According to r²SCAN, CoGe (0001) in P-62m (spin polarisation off) has a workfunction of 4.91 eV.

At the r²SCAN level, LaMnTi2O6 in Pmn21 shows a volume of 11.4 Å³ per atom.

At the r²SCAN level, pyrochlore V2Lu2O7 shows a maximum atomic magnetic moment μ_max of 0.83 μ_B, a spontaneous magnetization of 0.19 T and an energy of the lowest non-ferromagnetic order relative to the ferromagnetic state of 9 meV per magnetic atom. Experimentally, it has an ordered moment of 0.97 μB (powder, for V, 5 K, SQUID saturation moment per V) and a saturation moment per atom of 0.169 μB (pyrochlore, 4.2 K).

According to r²SCAN, Cu4Ni2Co in I4/mmm (remark: the magnetic order is undecided) has a maximum atomic magnetic moment μ_max of 2.05 μ_B, a spontaneous magnetization of 0.00 T, a magnitude of the spin polarisation P at the Fermi energy of 0.00 % and an energy of the lowest non-ferromagnetic order relative to the ferromagnetic state of -1 meV per magnetic atom.